formula & symmetry & system & experimental value & method & remark & result \\
\hline
LaPdZnSi₂ & No. 119 & lattice fixed to that of LaPdZnGe₂ & - & r2SCAN & - & mean distance to the nearest neighbour 2.670 Å; mean distance from the Si site to its 5 nearest neighbours 2.545 Å \\
Li₂TlAsI₆ & No. 148 & uniaxially strained by +2% along [0001], zero transverse strain & - & r2SCAN & - & lowest optical phonon at the zone centre (negative if imaginary) 27.81 cm⁻¹; mean electronic relative permittivity 5.144; long-wavelength refractive index (mean over directions) 2.268 \\
ScIrCoIn & No. 119 & - & - & HSE12s & - & density of states within about 0.4 eV of the Fermi level 0.259 states/eV per atom \\
K4SSe & P4/mmm & - & - & PET-MAD-S 1.6 (machine-learned potential) & - & elastic constant C44 7.90 GPa; Poisson's ratio (Hill average) 0.293; longitudinal speed of sound in a polycrystal 3.846 km/s; transverse speed of sound in a polycrystal 2.080 km/s; elastic Debye temperature 210.4 K \\
YZn2Al2 & I4/mmm & - & - & WC & - & density of states within about 0.2 eV of the Fermi level 0.265 states/eV per atom \\
Hg₄ZnS₄Se & No. 160 & - & - & HISS & - & volume 24.8 Å³ per atom \\
W₂MnCr₃ & No. 38 & - & - & HSE06 & - & formation energy 0.89 eV per atom \\
baddeleyite (ZrO₂) & - & at 15 gigapascals & ZrO2 (monoclinic, P21/c) at ambient pressure: highest zone-centre phonon 753 cm⁻¹ (powder, Raman spectroscopy) & r2SCAN & without LO-TO splitting & highest zone-center phonon frequency 762 cm⁻¹ \\
VTaCSe₂ & No. 156 & - & - & LDA & - & formation energy -0.77 eV per atom \\
Ga₆AlBi₇ & No. 160 & - & - & PBEsol & - & formation energy 0.06 eV per atom \\
CsAgSiC & No. 40 & - & - & PBEsol & doubtful & static dielectric constant 9.3 \\
delafossite ScCuO2 & R-3m & +0.5% biaxial strain in the (11-20) plane & - & HSE06 & - & strain normal to the (11-20) plane -0.361 % \\
Mo₂InGaO₆ & No. 6 & - & - & r2SCAN & - & density of states within about 0.4 eV of the Fermi level 0.152 states/eV per atom; highest zone-centre vibration of the computed cell 678.3 cm⁻¹; largest spin moment on one atom 1.323 μB \\
Cs₄Ca₄SbPAs₂ & No. 107 & - & - & PBEsol & - & static dielectric constant 13.3 \\
FeMn₂Pt₂Ni₄ & No. 71 & - & - & LDA (VWN) & not the ground state & calculated band gap 0.00 eV \\
InGa₂Al₂P₅ & No. 160 & - & - & PBEsol & - & elastic constant C13 42.87 GPa; elastic constant C33 162.2 GPa; elastic constant C44 39.11 GPa; Poisson's ratio (Hill average) 0.268; Vickers hardness (empirical estimate) 6.728 GPa; longitudinal speed of sound in a polycrystal 6.231 km/s \\